- VCo₃Ga₄ [P4/mmm]: HSE06 calculated band gap 0.00 eV
- Au₄GeBi₂S [I4̄2m], at the lattice parameters of In₄GeBi₂S: HSE06 calculated band gap 0.00 eV
- CsTlO2 [R-3m]: LDA calculated band gap 1.20 eV
- ordered Si₀.₅Ge₀.₂₅Sn₀.₂₅ [Fmm2], 1 GPa: HSE06 calculated band gap 0.40 eV
- Ti₂NiPd₅ [I4/mmm]: r2SCAN calculated band gap 0.00 eV
- Cs₄OCl₂ [I4/mmm]: HSE06 calculated band gap 1.67 eV
- NiCu₂Al [P4/mmm]: LAK calculated band gap 0.00 eV
- ordered CdS₀.₂₅Se₀.₂₅Te₀.₅ [Cm]: vdW-DF3-opt2 calculated band gap 0.00 eV
- PbCdBr₂I₂ [C2/m]: vdW-DF3-opt2 calculated band gap 2.22 eV
- ordered Mg₀.₂Cd₀.₄Hg₀.₄Se [R3m]: HSE06 calculated band gap 0.86 eV
- ordered Mg₁.₅Zn₀.₅Ag [P4/mmm]: MS-PBEl calculated band gap 0.00 eV
- AlAs (aluminum arsenide): HSE06 calculated band gap 2.12 eV; vs measured: band gap = 2.16 eV